DFT results

tetragonal Ba3Nb2S7 (barium niobium sulfide) (space group #139) by r²SCAN+rVV10 → magnetic moment 0.00 μB per atom
monoclinic GaAl7C32N16H32Br24 (space group #5) by r²SCAN+D4 → calculated energy gap 2.76 eV
C3S8 (space group P-1) by r²SCAN+rVV10 → mean atomic volume 20.3 Å³/atom; vs experimental value: volume = 20.98 Å³/atom (diffraction)
monoclinic SmSnF7 (samarium tin fluoride) (space group #14) by GW (G₀W₀@r²SCAN) (remark: 4f levels left out) → calculated energy gap 9.98 eV
Y7Al2Te2 (space group Imm2), (013) surface by DFT-r2SCAN → surface energy 0.89 J/m²
tetragonal LiGaSe2 (lithium gallium selenide) (space group #122) by DFT-r2SCAN → magnetic moment 0.00 μB per atom
cubic ordered Mg0.25Zn0.75S (110) (space group #215) by band alignment in G0W0 (on r²SCAN's bands) → G₀W₀ ionisation potential (IP) 7.53 eV, electron affinity χ of the lowest-energy surface from G_0W_0 3.46 eV
monoclinic Ti8Si (titanium silicide) (space group #12), (010) face by DFT-PBEsol → surface energy 2.06 J/m²
orthorhombic perovskite CaZrS3 (010) by band alignment (HSE06, as a correction to r²SCAN+rVV10) (remark: from the mean of two faces 1.5 eV apart; about 0.9 eV more on a face of like energy) → lowest energy barrier for charge injection from rutile-phase TiO2 with the HSE06 hybrid functional -2.32 eV, VBO relative to rutile TiO2 (HSE06, positive for a VBM below that of the rutile) -2.32 eV
trigonal As1 Br2 Er2 (space group #164) by r²SCAN+D4 → exfoliation energy per unit area 10.12 meV/Å^2
orthorhombic As1 Cu1 Ge1 Te1 (space group #31) by r²SCAN+rVV10 → volumetric mass density 5.85 g cm⁻³, energy relative to competing phases 15 meV/atom, E_coh 3.50 eV atom⁻¹, electronic density of states at the Fermi level N(EF) 0.15 per eV per atom
Mn2RhTe6 (space group C2/m) by r²SCAN+rVV10 → volumetric mass density 7.04 g cm⁻³, energy relative to competing phases 25 meV/atom, E_coh 3.49 eV atom⁻¹, electronic density of states at the Fermi level N(EF) 0.28 per eV per atom